With PET-OMat-S (machine-learned potential), we obtain for Bi₂SrBa₃ [Immm] a V/N of 45 Å3/atom.
Calculations on TiZrSr₂O₆ [Pmm2] with MACE-MPA-0 (machine-learned potential) yield a total-energy difference E − E_P4/mmm of -0.87 meV atom⁻¹.
Calculations on SnMnTe₃ [R3] with PBE yield a N(E) within ~0.2 eV of E_F of 0.453 states/eV per atom, a degree of spin polarisation around E_F of 38.01 % and a maximum atom-resolved spin moment of 3.585 μ_B.
In experiments on Ba (Im-3m), the volume is 62.50 Å³/atom (5 K, diffraction). Calculations on Ba (barium metal) [Im-3m] with PBEsol yield a V/N of 59 Å3/atom.
Calculations on AlIn₂AsSb₂ [I-4m2] with PET-OMAD-S (machine-learned potential) yield an enthalpy of formation of -0.1 eV/atom.
Calculations on Cu2ZnSiSe4 [I-4] with optB88-vdW yield a V/N of 22 Å3/atom.
With r2SCAN, we obtain for VZrCN [P3m1] (on the lattice of VNbCN) a N(E) within ~0.2 eV of E_F of 0.720 states/eV per atom and a Fermi velocity averaged over the Fermi surface of 2.552 10⁵ m/s.
With PBE0, we obtain for HfTiO₄ (hafnium titanate) [P-4m2] (at a pressure of 10 GPa) a calculated smallest valence-to-conduction band gap at the same k-point of 4.703 eV.
Calculations on TaRuN2 [P-3m1] with LDA yield a N(E) within ~0.4 eV of E_F of 0.597 states/eV per atom.
With PBEsol, we obtain for Sr4Ti3O10 [I4/mmm] (-0.8% uniaxial strain along [100]) an electron band mass of 0.59 mₑ.
With PBE, we obtain for VW₃S₇Se [P3m1] (remark: doubtful: it includes the strain energy of another functional's geometry) an enthalpy of formation of -0.8 eV/atom.
Calculations on MoWS₂Te₂ [P3m1] (ε_biax = +1.5% in the (0001) plane, all other strains zero) with PBE+D3(BJ) yield a ΔE vs. the undeformed cell of 5.929 meV atom⁻¹ and a mean in-plane stress (negative in compression) of 3.107 GPa.
Calculations on Sn₅O₆ [P2₁/c] (uniaxially strained by +1.2% along [001]) with vdW-DF-cx yield a hole effective mass m_h* harmonically averaged over directions of 0.783 mₑ.
With LDA, we obtain for MoTaS₃Se [P3m1] (ε_biax = +1% in the (0001) plane, all other strains zero) a N(E) within ~0.2 eV of E_F of 0.426 states/eV per atom.
With rev-vdW-DF2, we obtain for ScGe2SbTe5 [P3m1] a hole effective mass m_h* harmonically averaged over directions of 0.150 mₑ.
With PBE, we obtain for ScTiLa₂O₆ [P4/mmm] a V/N of 13 Å3/atom.